Computed values

r2SCAN meta-GGA gives Cs2O (Pnma) a calculated band gap Eg of 2.1 eV. Measurements on Cs2O (R-3m) find a band gap of 2.0 eV (approximate).

r2SCAN meta-GGA gives C4GeSi4Sn (P3m1, No. 156) (ε_biax = +2% in the (10-10) plane, all other strains zero) an avg. NN distance rNN of 1.960 angstrom, a smallest first-neighbour distance of carbon of 1.882 angstrom and a distance from C to its farthest first-shell neighbor of 2.119 angstrom.

DFT (PBE) gives W4Mo (C2/m) a calculated band gap Eg of 0.0 eV.

SevenNet-0 (machine-learned potential) predicts that θ-NTa (P-6m2, No. 187) (remark: without LO-TO splitting) has a top zone-centre optical mode of 529 cm⁻¹.

DFT (PBE) predicts that Al3As3Ga2P2 (Imm2, No. 44) ((100)-plane biaxial strain: -2%) has an a-axis length of 4.040 angstrom, a b of 19.55 angstrom, a c of 5.530 angstrom, a density of 3.856 g/cm3, an avg. NN distance rNN of 2.392 angstrom and a smallest first-neighbour distance of arsenic of 2.439 angstrom.

PBEsol+D3(BJ) gives Al2NP (P3m1, No. 156) a formation energy from the elements of -0.8 eV/atom.

MACE-MPA-0 (machine-learned potential) predicts that LiO (P4_2/mmc, No. 131) has a mean atomic volume of 11 A^3/atom. Experiment gives LiO (P63/mmc) a volume of 8.47 Å³/atom (diffraction).

EAM (force field) gives Al5Cu (R-3c, No. 167) a frequency of the lowest Γ-point optical mode (negative values denote imaginary frequencies) of 76.24 cm⁻¹.